Computed values

| Crystal | Space group | Case | Method | VBM depth below vacuum [eV] | measured |
|---|---|---|---|---|---|
| ordered Ge0.75Si0.25 | R3m | (11-20) surface, 12.0 Å film, hydrogen-capped | HSE06@PBE | 4.7 | - |
| LiZnP (lithium zinc phosphide) | - | (110)-oriented slab, about 14 Å thick, with In for the outermost Li | PBE+D3(BJ) | 3.9 | - |
| SnSi2Ge3 | Imm2 | (010) surface, 18.2 Å film, hydrogen-capped | DFT-r2SCAN | 4.2 | - |
| rutile titanium dioxide | - | (001) surface, 14.6 Å film | DFT (LDA) | 6.3 | ionisation energy = 7.36 eV (single crystal, (001) face, photoelectron spectroscopy) |
| 2H-aluminum phosphide | - | (10-10) surface, 10.0 Å film | PBE+D3(BJ) | 5.6 | - |
| ordered SnS0.5Se0.5 | P21/m | two-dimensional crystal, 2 layers | vdW-DF-cx | 4.5 | - |
| ordered Mg0.5Zn0.5O | - | (11-20)-oriented slab, about 8 Å thick ({110} on the underlying cubic axes) | PBE+D3(BJ) | 5.5 | - |